DFT (LDA) run on Pt4PdNi3Si8 (Pm), -1.6% biaxial strain in the (001) plane finished: a-axis length = 5.307 angstrom, b lattice parameter = 3.400 angstrom, unit-cell edge length c = 11.81 angstrom, mass per unit volume = 10.03 g/cc, average nearest-neighbor distance ⟨dNN⟩ = 2.331 angstrom, shortest Ni–neighbor distance in the first coordination shell = 2.273 angstrom
DFT-PBE run on GeSi7 (P-43m) finished: a-axis length = 5.499 angstrom, mass per unit volume = 2.688 g/cc, average nearest-neighbor distance ⟨dNN⟩ = 2.377 angstrom
DFT-PBEsol run on copper aluminum oxide (CuAlO2) (P3m1) finished: a-axis length = 3.048 angstrom, unit-cell edge length c = 5.438 angstrom, mass per unit volume = 4.649 g/cc, average nearest-neighbor distance ⟨dNN⟩ = 1.825 angstrom; vs lab value: CuAlO2 (rhombohedral, R-3m): density 5.104 g/cm³ (X-ray)
PBE+D3(BJ) run on Sn4Se3S5 (Cm), (001) in-plane biaxial strain of +1.5% finished: a-axis length = 13.11 angstrom, b lattice parameter = 7.578 angstrom, unit-cell edge length c = 5.806 angstrom, mass per unit volume = 5.020 g/cc, average nearest-neighbor distance ⟨dNN⟩ = 2.638 angstrom, shortest Sn–neighbor distance in the first coordination shell = 2.609 angstrom
DFT-PBE run on Ge3Si3N8 (R3), +2.25% biaxial strain in the (0001) plane finished: a-axis length = 9.653 angstrom, unit-cell edge length c = 5.740 angstrom, mass per unit volume = 4.455 g/cc, average nearest-neighbor distance ⟨dNN⟩ = 1.793 angstrom, shortest Ge–neighbor distance in the first coordination shell = 1.851 angstrom, longest Ge bond length in the first coordination shell = 1.892 angstrom
DFT-PBEsol run on yttrium aluminum germanide (YAl2Ge2) (P-3m1) finished: a-axis length = 4.237 angstrom, unit-cell edge length c = 6.538 angstrom, mass per unit volume = 4.707 g/cc, average nearest-neighbor distance ⟨dNN⟩ = 2.615 angstrom; vs lab value: a = 4.205, c = 6.699 Å (diffraction)
PBE+U run on SrV2Bi2O7 (R32) finished: a-axis length = 5.693 angstrom, unit-cell edge length c = 24.19 angstrom
DFT-PBE run on InGaAl2O6 (Cm), +1% uniaxial strain along [100] finished: a-axis length = 11.57 angstrom, b lattice parameter = 3.146 angstrom, unit-cell edge length c = 6.807 angstrom, mass per unit volume = 4.778 g/cc, average nearest-neighbor distance ⟨dNN⟩ = 1.850 angstrom, shortest O–neighbor distance in the first coordination shell = 1.749 angstrom